At the DFT-r2SCAN level, FeMn$_5$Nb$_6$ (Immm, no. 71) shows a volume of 14.2 Å³/atom.
At the r²SCAN+rVV10 level, Fr$_2$O$_3$Pb$_2$ (I2$_1$3, no. 199) shows a volume of 27.3 Å³/atom.
At the r²SCAN+rVV10 level, C$_9$H$_{20}$Cl$_2$N$_2$O$_5$Pt (P$\bar{1}$, no. 2) shows a volume of 9.1 Å³/atom.
According to DFT-r2SCAN, CaHgTi2O6 (C2/c) has a volume of 14.4 Å³/atom.
According to r²SCAN+rVV10, RbBiMnTe3 (P21/m) has a volume of 37.1 Å³/atom.
According to r²SCAN+U, CoO$_6$PbPu (P$\bar{3}$1c, no. 163) has a volume of 13.9 Å³/atom.
At the r²SCAN+rVV10 level, AuFeTe$_4$ (C2/m, no. 12) shows a volume of 25.5 Å³/atom.
At the DFT-r2SCAN level, Sr3Zn8Ga3 (C2/m) shows a volume of 19.9 Å³/atom.
At the r²SCAN+U level, RbCrW2O8 (P-3m1) shows a volume of 17.4 Å³/atom.
At the DFT-r2SCAN level, CoIr$_6$Rh (P4/mmm, no. 123) shows a volume of 13.8 Å³/atom.
At the DFT-r2SCAN level, CdHgCsF6 (C2/m) shows a volume of 18.6 Å³/atom.
At the r²SCAN+rVV10 level, Br$_6$SeTl$_2$ (I4/m, no. 87) shows a volume of 30.3 Å³/atom.
According to r²SCAN+rVV10, In$_2$Se (diindium selenide) (P6$_3$/mmc, no. 194) has a volume of 27.4 Å³/atom.
According to DFT-r2SCAN, CuPtTa (P$\bar{6}$m2, no. 187) has a volume of 14.8 Å³/atom.
According to r²SCAN+rVV10, CsRbSSe$_2$Si (C2/m, no. 12) has a volume of 33.4 Å³/atom.
At the DFT-r2SCAN level, Fe2Ni5Pt4 (C2/m) shows a volume of 12.7 Å³/atom.
According to DFT-r2SCAN, Au$_2$Ca$_4$Ge (R$\bar{3}$m, no. 166) has a volume of 26.6 Å³/atom.
According to DFT-r2SCAN, Dy2Al3Ge4 (Cmce) has a volume of 19.1 Å³/atom.
According to DFT-r2SCAN, Cd$_2$F$_5$Tl (Cmcm, no. 63) has a volume of 17.4 Å³/atom.
According to DFT-r2SCAN, IrSnZn (P4/nmm, no. 129) has a volume of 17.9 Å³/atom.
According to r²SCAN+rVV10, Ac$_2$NdRb$_3$S$_6$ (C2/m, no. 12) has a volume of 31.3 Å³/atom.
At the DFT-r2SCAN level, Pd$_8$PtZn$_2$ (C2/m, no. 12) shows a volume of 14.7 Å³/atom.
At the DFT-r2SCAN level, Fe$_4$Pd$_5$Pt$_2$ (C2/m, no. 12) shows a volume of 14.2 Å³/atom.
At the DFT-r2SCAN level, Ag$_3$IrLa$_4$ (P4/mmm, no. 123) shows a volume of 26.5 Å³/atom.
According to DFT-r2SCAN, BiO$_6$Rb$_3$Sb$_2$ (P$\bar{3}$m1, no. 164) has a volume of 20.9 Å³/atom.
At the r²SCAN+rVV10 level, C24H32I6N4Pb (P-1) shows a volume of 12.0 Å³/atom.
Experiment gives Hf4CuSi4 (C2/m) a volume of 16.43 Å³/atom (296 K, diffraction). At the DFT-r2SCAN level, Hf4CuSi4 (C2/m) shows a volume of 16.3 Å³/atom.
According to r²SCAN+rVV10, Cs$_3$I$_8$SrTl$_3$ (R$\bar{3}$m, no. 166) has a volume of 51.1 Å³/atom.
Experiment gives C3H11IN2 (P21/c) a volume of 10.55 Å³/atom (100 K, diffraction). At the r²SCAN+rVV10 level, C$_3$H$_{11}$IN$_2$ (P2$_1$/c, no. 14) shows a volume of 9.9 Å³/atom.
At the r²SCAN+rVV10 level, Cs$_2$Se$_5$ (C2/m, no. 12) shows a volume of 33.5 Å³/atom.
At the DFT-r2SCAN level, Al$_2$GeS (I$\bar{4}$2d, no. 122) shows a volume of 21.9 Å³/atom.
According to DFT-r2SCAN, K$_2$O$_2$SSi (P$\bar{1}$, no. 2) has a volume of 20.2 Å³/atom.